DFT results

When C10H14MgN4O8 (P-1, triclinic) is calculated with HSE06+D3, the computed smallest direct gap is 4.834 eV.
When Cu2ZnGeS4 (Ama2) (-2% biaxial strain in the (001) plane) is calculated with SCAN (remark: doubtful: the result may owe much to the strain of another method's geometry), the computed smallest direct gap is 0.530 eV. In experiments on unstrained Cu2ZnGeS4 (Pmn21), the smallest direct gap is 2.38 eV (300 K, electrolyte electroreflectance).
We ran r2SCAN+D3(BJ) on C16H20S2 (P-1, triclinic) and found that its computed smallest direct gap is 2.697 eV.
We ran r²SCAN on Al4As3Ga2P3 (Pm, monoclinic) (-1% biaxial strain in the (001) plane) and found that its computed smallest direct gap is 1.643 eV.
We ran GGA-PBEsol on F5Pb2Rb (I4/mmm, tetragonal) and found that its computed smallest direct gap is 3.733 eV.
When STe4Zn5 (Imm2, orthorhombic) is calculated with Hartree-Fock, the computed smallest direct gap is 8.091 eV.
When scandium oxyiodide (ScOI) (C2/m, monoclinic) (-3% biaxial strain in the (100) plane) is calculated with LDA, the computed smallest direct gap is 1.926 eV.
We ran HSE on Ge2SeTe (Cm, monoclinic) (+1.5% biaxial strain in the (001) plane) and found that its computed smallest direct gap is 1.023 eV, its E_strained − E_unstrained is 1.792 meV atom⁻¹ and its mean in-plane stress σ_∥ (positive = tensile) is 0.829 GPa.
When Cd6S2Se3Te (Cm) (+1.6% biaxial strain in the (001) plane, other dimensions held) is calculated with PBE0-1/3, the computed smallest direct gap is 2.404 eV.
When ZnGaAsS (R3m) (+1.6% biaxial strain in the (0001) plane, other dimensions held) is calculated with GGA-PBEsol, the computed smallest direct gap is 0.795 eV.
We ran HSE06+D3 on PtS3Se3Sn2 (P3m1, trigonal) (at 4.5 GPa) and found that its computed smallest direct gap is 1.882 eV.
When Nb2O5 (C2/m) (+3% shear strain between [001] and [010]) is calculated with DD-r2SCANH, the computed smallest direct gap is 5.239 eV. In the lab, unstrained Nb2O5 (orthorhombic, Pbam) shows a band gap of 3.5 eV.
When lapieite (CuNiS3Sb) (-0.5% biaxial strain in the (001) plane) is calculated with HSE, the computed smallest direct gap is 1.405 eV.
When K2CeAg2S4 (C2/m) (-4.5% uniaxial strain along [001], other dimensions held) is calculated with HSE, the computed smallest direct gap is 1.724 eV.
We ran TASK on MgZn2SeTe2 (P3m1) and found that its computed smallest direct gap is 1.886 eV.
We ran HSE on VPO5 (C2/c) and found that its computed smallest direct gap is 2.431 eV, its VRH shear modulus G is 64.63 GPa, its VRH Young's modulus is 158.4 GPa, its energy relative to the P4/nmm phase is 85.91 meV atom⁻¹, its Poisson's ratio ν_H in the Hill approximation is 0.225 and its aggregate compressional wave velocity V_P is 7.325 km/s.